At the r2SCAN level, a (100)-oriented surface of NbSiAs (#129) (10.4 Å thick layer) shows a vacuum work function of 4.5 eV.
According to PBEsol, the (110) surface of CoNiSi2 (Pmc21) (8.2 Å film) has a vacuum work function of 4.5 eV.
According to LDA, a (100)-oriented surface of CoLaSi (#129) (10.0 Å thick layer) has a vacuum work function of 3.2 eV. In experiments on CoLaSi (P4/nmm), the work function is 2.7 eV.
According to SCAN, a sheet of BiTaSe4 has a vacuum work function of 5.5 eV.
At the PBEsol level, a (100)-oriented surface of C49-TiSi2 (7.0 Å thick layer) shows a vacuum work function of 4.3 eV. In the lab, TiSi2 (Fddd) shows a work function of 4 eV (approximate mid-value of reported values).
At the PBE level, a two-dimensional (2D) nanosheet of MoSnS2Se2 (#6) (2-layer-thick film) shows a vacuum work function of 5.7 eV.
At the PBEsol level, the (11-20) surface of MoP (P-6m2) (4.8 Å film) shows a vacuum work function of 4.8 eV.
At the PBE level, a (100)-oriented surface of CuCa2O2Cl2 (#139) (9.6 Å thick layer) shows a vacuum work function of 4.4 eV.
At the revPBE level, a (111)-oriented surface of K (#229) (21.2 Å thick layer) shows a vacuum work function of 0.8 eV. Experimentally, K (Im-3m) has a work function of 2.3 eV (approximate).
According to PBE, a (010)-oriented surface of ordered PtGe0.5Si0.5 (#11) (3.7 Å thick layer) has a vacuum work function of 4.9 eV.
At the PBEsol level, the (001) surface of tetragonal WSi2 (I4/mmm) (15.6 Å film) shows a vacuum work function of 4.6 eV. As measured, WSi2 (I4/mmm) has a work function of 4.62 eV.
According to PBEsol, a (0001)-oriented surface of PbTi3 (#194) (9.5 Å thick layer) has a vacuum work function of 4.3 eV.